Within vdW-DF-C09, TeMoS6 [No. 123] (at 4 GPa) is found to have a volume of 28 Å³/atom.
NaGe3P3 [No. 26] (-1% biaxial strain in the (001) plane) was studied in PBE, where its length of lattice vector a equals 3.633 Å, its lattice parameter b equals 8.416 Å, its cell parameter along the c axis equals 10.62 Å, its ρ equals 3.413 g/cm³, its mean nearest-neighbour (NN) spacing equals 2.455 Å and its shortest P–neighbor distance in the first coordination shell equals 2.349 Å. When NaGe3P3 (Pmc21) is measured, a = 3.628, b = 8.407, c = 10.332 Å (93 K, diffraction, on the paper's own axes).
Within revPBE, the lead zinc oxide PbZnO2 [No. 156] (at 0.5 GPa) is found to have a calculated direct band gap of 1.377 eV.
Within PBEsol, dyscrasite (Ag3Sb) [No. 25] (-0.5% biaxial strain in the (001) plane) is found to have a length of lattice vector a of 3.137 Å, a lattice parameter b of 4.660 Å, a cell parameter along the c axis of 5.136 Å, a ρ of 9.851 g/cm³, a mean nearest-neighbour (NN) spacing of 2.895 Å and a shortest Sb–neighbor distance in the first coordination shell of 2.925 Å. As measured, Ag3Sb (Pmm2) has a = 3.008, b = 4.828, c = 5.214 Å (on the paper's own axes). As measured, unstrained Ag3Sb (dyscrasite, Pmm2) has a density of 9.76 g/cm³ (calculated from X-ray cell).